In experiments on TiN (Fm-3m) at ambient pressure, the volume is 9.49 Å³/atom (diffraction). Within PBE, rocksalt TiN [Fm-3m] (at 4.5 GPa) is found to have a volume of 9.5 A^3/atom.
Sc$_3$BTl [Pm-3m] was studied in LAK, where its DOS within ~0.2 eV of E$_F$ equals 0.823 states/eV per atom.
Mo$_2$Ta [I4/mmm] was studied in PBEsol, where its bulk resistivity at room temperature equals 3.9 micro-ohm cm.
In experiments on AlSb (F-43m), the shear modulus is 33 GPa (polycrystal, 298 K), the Young's modulus is 79.4 GPa (zincblende, isotropic polycrystal average), the C11 is 89.4 GPa (cubic ZnS structure), the C12 is 43.41 GPa (zinc blende, 300 K) and the C44 is 41.6 GPa (cubic ZnS structure). AlSb [F-43m] was studied in PBEsol, where its G$_H$ equals 28.76 GPa, its isotropic Young's modulus in the Voigt–Reuss–Hill (VRH) scheme equals 73.25 GPa, its single-crystal elastic constant C11 equals 80.46 GPa, its single-crystal elastic constant C12 equals 40.57 GPa, its single-crystal elastic constant C44 equals 36.76 GPa and its highest Γ-point phonon frequency of the simulation cell equals 335.8 1/cm.